| formula | symmetry | system | method | remark | result | measured |
|---|---|---|---|---|---|---|
| tetragonal TeSe | P4/mmm, tetragonal | - | GGA-PBE | - | mean density of states in a window of roughly ±0.4 eV centred on EF 0.608 states/eV per atom | - |
| Ga2Al5 | R-3m | - | GGA-PBEsol | - | mean density of states in a window of roughly ±0.4 eV centred on EF 0.407 states/eV per atom | - |
| rhombohedral gallium telluride | R3m, rhombohedral | - | LDA | - | cell volume per atom 29 Å3/atom | GaTe (C2/m): volume = 29.94 Å³/atom (diffraction) |
| rhombohedral ordered Ge₁.₅Si₁.₅N₄ | R3, rhombohedral | O on the N site (next to 3 Ge), 1 in 16 | GGA-PBEsol | - | unit-cell parameter a 9.435 Å; c lattice constant 5.767 Å; average distance from the dopant site to its 3 nearest neighbors 1.885 Å; change in cell volume per atom 1.529 % | - |
| InGaS3 | R3c | - | HSE | - | theoretical width of the largest electronic gap close to EF 1.360 eV; theoretical energy gap between occupied and unoccupied states 1.360 eV | InGaS3 (P61): band gap = 2.73 eV (imaging spectroscopic ellipsometry) |
| tetragonal CuIn₅Se₈ | I4̄m2, tetragonal | Cd on the In site (6-fold site), 1 in 10 | GGA-PBEsol | - | mean density of states in a window of roughly ±0.4 eV centred on EF 0.334 states/eV per atom | - |
| rhombohedral In₂Ga₂PAs₃ | R3m, rhombohedral | neutral Ga-on-In antisite (next to 3 As and 1 P), 32-atom cell, from the pure elements | PBEsol+D3(BJ) | doubtful: it includes the strain energy of another functional's geometry | formation energy -0.1 eV | - |
| trigonal WMoSi₂C₄ | P3m1, trigonal | Al on the Si site (site 1 of 2), 1 in 8 | r²SCAN+SOC | - | mean density of states in a window of roughly ±0.4 eV centred on EF 0.381 states/eV per atom | - |
| trigonal RuIr₂Si₆ | P3̄m1, trigonal | neutral vacancy on the Si sublattice (next to 1 Ir, 3 Ru and 6 Si), 36-atom cell, from the pure elements | LAK | doubtful: it includes the strain energy of another functional's geometry | formation energy 0.2 eV | - |
| monoclinic WIrRu₂O₈ | P2/m, monoclinic | - | GGA-PBEsol | doubtful: it includes the strain energy of another functional's geometry | enthalpy of formation -1.3 eV/atom | - |
| trigonal SnSi₅ | P3̄m1, trigonal | B on the Si site (site 4 of 5), 1 in 30 | LDA | - | ΔE_sub 0.2 eV | - |
| HfZr | R-3m | neutral Zr vacancy, 32-atom cell | GGA-PBEsol | - | avg. 1NN radial relaxation around the defect (+ outward, − inward) -0.013 Å; largest displacement of a host atom 0.040 Å | - |
| 2H-aluminum phosphide | - | (101̄0) surface, 16.8 Å film | PBE0@PBE | - | theoretical min. direct gap 3.362 eV | bulk AlP (F-43m): smallest direct gap = 3.6 eV (298 K) |
| CuPt-ordered In₀.₅Ga₀.₅As | R3m, rhombohedral | (112̄0) surface, 12.5 Å film | r²SCAN | - | surface formation energy 0.6 J/m2 | - |
| rock-salt titanium nitride | - | - | GGA-PBEsol | - | unit-cell parameter a 4.204 Å; density 5.531 g/cm³; mean distance to the closest neighbouring atom 2.102 Å; average distance d_avg from N to the 6 nearest atoms 2.102 Å | a = 4.235 Å (NaCl type), density = 5.4 g/cm³ (cubic, 293 K) |
| α-vanadium pentoxide | - | (010) surface, 11.6 Å film | GGA-PBE | doubtful: it includes the strain energy of another functional's geometry | surface formation energy 0.5 J/m2 | - |